DFT results

La3Cu2Sb4 in I-42d, (110) surface by r²SCAN => E_surf 0.89 J m⁻²
AgZrHfH3 in P4/nmm, No. 129, (001) face by RPBE => DFT (RPBE) adsorption energy for H* 0.02 eV, DFT (RPBE) adsorption energy for N* -0.47 eV, RPBE adsorption energy of H relative to that of N 0.49 eV
Co2V3B4 in Immm, No. 71 by r²SCAN => volume per atom 8.9 A^3/atom
AlPt5Si in P4/mmm, No. 123 by PBEsol => G-modulus 96 GPa, E 254 GPa
AgCuSb2S4 in P21/m by r²SCAN+D4 => volume per atom 22.0 A^3/atom
Mo3Mg3O8 in P21, No. 4 by r²SCAN+U => G-modulus 54 GPa, E 144 GPa
In3Cu3Pd4Ni2 in I4/mmm, No. 139, (114) face, NSP calculation by r²SCAN => E_surf 1.45 J m⁻²
PbTiO3 in R-3 by an optimally tuned hybrid (PBE-based) => tuned amount of Fock exchange in the short range 20.0 %, quadratic spread of the Wannier function used to tune the functional 1.22 Å²
Sr6PtTi5O18 in C2/m, (10-1) surface, on: cation by r²SCAN (remark: with the NH3 split) => energy change upon NH3 adsorption on a metal or metalloid ion -0.91 eV
hexagonal PbPt by LDA => volume per atom 21.4 A^3/atom; vs expt.: volume = 21.49 Å³/atom (diffraction)
BaSb2O4 in C2/m, No. 12 by r²SCAN => D_calc 4.87 g cm⁻³, energy relative to competing phases -7 meV/atom, crystal binding energy relative to isolated atoms 4.60 eV per atom
BiRh in P4/nmm, No. 129 by optB86b-vdW => D_calc 10.31 g cm⁻³, energy relative to competing phases 126 meV/atom, density of states at the Fermi level 0.36 per eV per atom; vs expt.: BiRh (P63/mmc): density = 12.5 g/cm³ (powder, 293 K, annealed at 250 C, immersion in CCl4)
NbTiAlO6 in I4, No. 79 by r²SCAN => formation energy per atom -3.06 eV per atom
Na2PtCuAl4Ge2 in I4/mmm, pH: 7 by a Pourbaix diagram (r²SCAN, with tabulated energies of ions and oxides) => aqueous decomposition free energy ΔG_pbx at 1.23 V and pH 7 5.00 eV per atom, dissolved plus gaseous atom fraction on an O- and H-free basis (pH = 7, E = 1.23 V) 20 %, volume of oxygen-bearing solid decomposition products relative to the original volume at 1.23 V and pH 7 1.4
VSbS3 in R-3, No. 148 by HSE06 => calculated direct band gap 1.25 eV
Be4MgO5 in I-4, No. 82 by r²SCAN+rVV10 => volume per atom 7.7 A^3/atom
PtGa5Al3O14 in P1 by r²SCAN => D_calc 6.45 g cm⁻³, energy relative to competing phases 34 meV/atom, crystal binding energy relative to isolated atoms 5.32 eV per atom
Zn12Cd6Mg11GeSe30 in P1, No. 1 by HSEsol => calculated electronic band gap 1.37 eV
La4C5 in Pbam, No. 55 by r²SCAN => D_calc 5.73 g cm⁻³, energy relative to competing phases 4 meV/atom, crystal binding energy relative to isolated atoms 6.28 eV per atom, density of states at the Fermi level 0.46 per eV per atom
AgCaAsO4 in Pnma, No. 62 by HSE06 => volume per atom 15.0 A^3/atom
Be7Si11C4N14 in Pmc21 by a calculation of effective masses (r²SCAN on HSE06's structure, without spin-orbit coupling) => electron effective mass for density of states calculations 0.60 m_e, density of states effective mass of holes mdh 3.01 m_e, avg. mh* 1.28 m_e, smallest splitting between the lowest and next conduction bands near the conduction band minimum 0.11 eV, electron effective mass in the lightest direction 0.48 m_e, maximum directional electron effective mass 0.81 m_e
IrAsTe in P213, No. 198 by r²SCAN+rVV10 => D_calc 11.08 g cm⁻³, energy relative to competing phases -64 meV/atom, crystal binding energy relative to isolated atoms 4.87 eV per atom; vs expt.: IrAsTe (pyrite-type derivative): density = 11.19 g/cm³ (298 K, X-ray density)
ZnAgLiGeS4 in Pc, No. 7 by HSE06 => calculated direct band gap 3.13 eV, calculated band-gap energy (incl. SOC) 3.13 eV, D_calc 3.78 g cm⁻³, energy relative to competing phases -5 meV/atom
Al4BaO7 in Pnma, No. 62 by r²SCAN => volume per atom 13.5 A^3/atom